Simulation summary

tetragonal NbYO4 (space group P-4m2)
functional: rVV10
calculated Eg (direct): 2.148 eV
lab value: NbYO4 (monoclinic fergusonite, C2/c): band gap = 4.56 eV (powder, 300 K, diffuse reflectance)

tetragonal ordered Hf0.5Ti0.5N (space group P4/mmm)
functional: rSCAN
remark: doubtful: it includes the strain energy of another functional's geometry
formation enthalpy: -1.97 eV per atom

trigonal GeSSe (space group P3m1)
functional: DFT (LDA)
V/N: 20.0 Å³/atom

ordered WS1.5Se0.5, 2D sheet
functional: HSEsol
remark: doubtful
ionization energy: 5.77 eV

hexagonal In2Ca (space group P6_3/mmc), ε_biax = +0.5% in the (10-10) plane
functional: DFT-PBEsol
V/N: 26.4 Å³/atom

WP2 (space group C2/m), -1.5% uniaxial strain along [100]
functional: DFT-PBEsol
average DOS within approximately ±0.2 eV of the Fermi level: 0.263 states/eV per atom
E_strain: 4.264 meV/atom
uniaxial normal stress (compression negative): -6.308 GPa

rhombohedral BiNbLi2O6 (space group R-3), ε_biax = +0.75% in the (0001) plane
functional: DFT-PBE
remark: without LO-TO splitting
ω_max(Γ): 715 1/cm

hexagonal TlSc2P3 (space group P-6m2)
functional: DFT-PBEsol
V/N: 19.9 Å³/atom